Task: estimate the r²SCAN result for tetragonal SrZrO3.
Answer: crystal density 5.396 g/cm^3, nearest-neighbor distance averaged over all atoms 2.198 Å, unit cell dimension a 5.778 Å, lattice constant c 8.365 Å and minimum distance from Zr to any other atom 2.091 Å
As measured, SrZrO3 (I4/mcm) has a density of 5.3 g/cm³ (tetragonal perovskite, 1173 K, theoretical density) and a = 5.85, c = 8.295 Å (tetragonal, high-temperature form, above 900 C).

Q: What does PBE give for cubic ordered Sn0.5Si0.5O2 (F-43m, no. 216)?
A: The volume per atom is 23.3 Å^3/atom.

Task: estimate the PBEsol result for In2GaAlS6 (P-6m2) (at 1 GPa).
Answer: volume per atom 20.5 Å^3/atom

Q: What does vdW-DF-cx give for tetragonal Co3 Fe2 Ni3 (P4mm, no. 99)?
A: The magnetization M is 1.45 Bohr magnetons per atom.

Task: estimate the PBE result for trigonal Ru1 S8 Ta4 (P-3m1, no. 164) (remark: doubtful: it includes the strain energy of another functional's geometry).
Answer: formation enthalpy -0.95 eV atom⁻¹

Q: What does r²SCAN give for tetragonal Ge1 Sc2 Te4 (I-4m2, no. 119)?
A: The computed band gap is 0.51 eV.

Q: What does PET-OMAD-S (machine-learned potential) give for orthorhombic Au1 Bi4 (Ccce, no. 68)?
A: The volume per atom is 28.9 Å^3/atom.

Q: What does PBE give for tetragonal As3 Bi1 Ga4 (P-4m2, no. 115)?
A: The unit cell dimension a is 4.181 Å, the lattice constant c is 11.88 Å, the crystal density is 5.696 g/cm^3 and the nearest-neighbor distance averaged over all atoms is 2.543 Å.

Q: What does GW (G0W0@PBE) give for trigonal Al2 B1 In1 P4 (P3m1, no. 156) (+1.5% uniaxial strain along [0001])?
A: The computed band gap is 0.84 eV.

Q: What does vdW-DF-C09 give for CsO (Immm) (-1% biaxial strain in the (100) plane)?
A: The E_strained − E_unstrained is 0.930 meV/atom and the direction-averaged in-plane stress σip (positive for tension) is -0.661 GPa.

Task: estimate the MACE-MPA-0 (machine-learned potential) result for YSc4BN6 (P4mm).
Answer: lowest zone-center optical phonon frequency (negative if imaginary) -541.3 cm⁻¹

Q: What does GW (G0W0@PBEsol) give for w-BN?
A: The computed minimum direct band gap is 10.25 eV.
Measurements on BN (hexagonal (h-BN), P63/mmc) find a smallest direct gap of 6.45 eV (film, doped, 300 K, photocurrent excitation spectroscopy).

Task: estimate the PBEsol result for Nb4AsP3 (C2).
Answer: electronic DOS in a window of about ±0.4 eV centered on the Fermi energy 0.263 states/eV per atom

Q: What does PBEsol give for tetragonal Ba2 Hf1 O6 Pb1 (P4/mmm, no. 123)?
A: The formation enthalpy is -2.66 eV atom⁻¹.

Task: estimate the PBE result for rhombohedral O4 Sc1 Tl1 Zn1 (R3m, no. 160).
Answer: lowest zone-center optical phonon frequency (negative if imaginary) 67.13 cm⁻¹

Task: estimate the PBE result for tetragonal ordered Cs0.5Rb0.5Cl0.75Br0.25 (P4mm, no. 99) (+1.6% biaxial strain in the (100) plane).
Answer: lattice constant c 8.462 Å, crystal density 3.535 g/cm^3, nearest-neighbor distance averaged over all atoms 3.553 Å, min. Cl–1NN distance 3.514 Å, longest Cl–neighbour distance in the first coordination sphere 4.399 Å and strain perpendicular to the (100) plane -1.351 %

Q: What does PBEsol give for SiC (Imm2)?
A: The electronic DOS in a window of about ±0.2 eV centered on the Fermi energy is 0.211 states/eV per atom.

Task: estimate the PBEsol result for Y3Ni13B2 (P6/mmm) (at 3 GPa).
Answer: relative volume variation -1.673 %

Q: What does optB88-vdW give for Ti4Co5Ni (P4/mmm)?
A: The magnetization M is 0.04 Bohr magnetons per atom.

Q: What does rev-vdW-DF2 give for Sc2Ge2Te5 (P-3m1) (+0.5% uniaxial strain along [11-20])?
A: The average strain perpendicular to the loading direction is -0.129 %.

Q: What does PET-OMat-S (machine-learned potential) give for tetragonal Ba2 In1 O6 Ta1 (P4/mmm, no. 123) (-1.5% biaxial strain in the (110) plane)?
A: The volume per atom is 14.6 Å^3/atom.

Task: estimate the PBEsol result for trigonal Mg1 N2 Sn1 (P3m1, no. 156).
Answer: formation enthalpy -0.33 eV atom⁻¹

Task: estimate the PET-OMat-S (machine-learned potential) result for monoclinic Ni1 Pd1 Pt2 Si4 (Pm, no. 6).
Answer: volume per atom 14.5 Å^3/atom

Task: estimate the GFN1-xTB (tight binding) result for SbB5P6 (Amm2).
Answer: volume per atom 17.1 Å^3/atom

Q: What does PBE+D3(BJ) give for hexagonal Nb1 S4 W1 (P-6m2, no. 187)?
A: The unit cell dimension a is 3.225 Å, the lattice constant c is 12.00 Å, the crystal density is 6.223 g/cm^3 and the nearest-neighbor distance averaged over all atoms is 2.435 Å.

Task: estimate the PBE+D3(BJ) result for pyrite-type RuS2 (Pa-3).
Answer: unit cell dimension a 5.593 Å, crystal density 6.270 g/cm^3, nearest-neighbor distance averaged over all atoms 2.241 Å and minimum distance from Ru to any other atom 2.342 Å
When RuS2 (Pa-3) is measured, a = 5.58 Å (pyrite) and the density is 6 g/cm³ (laurite, pyrite type).

Q: What does mBJ give for wurtzite AlN (P63mc)?
A: The computed minimum direct band gap is 5.351 eV.
When it is measured, the band gap is 6.2 eV (adamantine, 300 K).

Q: What does PBEsol give for tetragonal Au2 Hg1 N1 (P4/mmm, no. 123)?
A: The formation enthalpy is 0.84 eV atom⁻¹.

Q: What does PET-OMat-S (machine-learned potential) give for tetragonal Co6 Ta1 W1 (P4/mmm, no. 123)?
A: The formation enthalpy is -0.15 eV atom⁻¹.

Task: estimate the optB88-vdW result for hexagonal Ga2 Sr1 (P6/mmm, no. 191) (-3% uniaxial strain along [1-100]).
Answer: volume per atom 25.8 Å^3/atom

Q: What does LDA give for skutterudite RhSb3 (-2.4% biaxial strain in the (001) plane)?
A: The E_strained − E_unstrained is 21.34 meV/atom and the direction-averaged in-plane stress σip (positive for tension) is -6.012 GPa.

Task: estimate the LDA result for tetragonal Bi1 Cl6 K2 Li1 (P4/mmm, no. 123).
Answer: computed minimum direct band gap 1.352 eV